DFT results

GeN4Si2 [Pm], +2% uniaxial strain along [010], other dimensions held
functional: DFT (LDA)
remark: doubtful
energy relative to the unstrained cell: 6.038 meV/atom

Cd3Mg2Se4Te [Cm]
functional: HSE06@PBE
calculated smallest direct gap: 1.788 eV

AlC2V [P3m1], -1% uniaxial strain along [0001]
functional: DFT (PBEsol)
volume: 10.4 Å³/atom

NaLaHf2O6 [I-42m]
functional: DFT (LDA)
remark: doubtful: it includes the strain energy of another functional's geometry
formation energy: -3.64 eV/atom

CuHf2Si4Zn [P-4m2]
functional: PET-OMAD-S (machine-learned potential)
bulk modulus: 129 GPa

InSb [P4/mmm], started as Cmmm
functional: DFT (PBEsol)
density of states within about 0.2 eV of the Fermi level: 0.532 states/eV per atom
mean Fermi velocity: 9.956 10⁵ m/s
energy relative to the P4/mmm structure: 0.00 meV/atom

AlB5P6 [Amm2]
functional: GFN1-xTB (tight binding)
volume: 17.6 Å³/atom

Ge7Si5 [Cm], +1.5% shear strain between [001] and [010]
functional: DFT (PBEsol)
mean distance to the nearest neighbour: 2.390 Å
shortest distance from Ge to its first shell of neighbours: 2.395 Å
longest distance from Ge to its first shell of neighbours: 2.466 Å

Ge5Pb [P2_1], -2% biaxial strain in the (001) plane
functional: DFT (PBEsol)
lattice constant a: 5.926 Å
lattice constant b: 5.953 Å
lattice constant c: 7.503 Å
density: 7.157 g/cm³
mean distance to the nearest neighbour: 2.523 Å
shortest distance from Pb to its first shell of neighbours: 2.779 Å

BaSi2 [Pnma]
functional: HSE06@PBE
calculated smallest direct gap: 1.211 eV
expt.: BaSi2 (Pnma): smallest direct gap 1.39 eV (film, 500 nm, 295 K, direct absorption edge from photocurrent spectrum)

CdCo3O4 [P3m1]
functional: DFT (r2SCAN)
remark: doubtful
density of states within about 0.2 eV of the Fermi level: 0.131 states/eV per atom
spin polarisation near the Fermi level: -83.83 %

HfZr [P-6m2]
functional: DFT (r2SCAN)
volume: 22.9 Å³/atom

HfO4Zr [Cmmm]
functional: DFT (PBEsol)
remark: doubtful
Poisson's ratio (Hill average): 0.302
longitudinal speed of sound in a polycrystal: 6.927 km/s

B2P3Sb [P3m1]
functional: PET-MAD-S 1.6 (machine-learned potential)
formation energy: -0.07 eV/atom

Mg4Ni3 [C2/m], -4.5% biaxial strain in the (001) plane
functional: DFT (PBEsol)
volume: 15.4 Å³/atom

cubic CNb, -2.4% biaxial strain in the (001) plane
functional: DFT (PBEsol)
lowest optical phonon at the zone centre (negative if imaginary): 506.4 cm⁻¹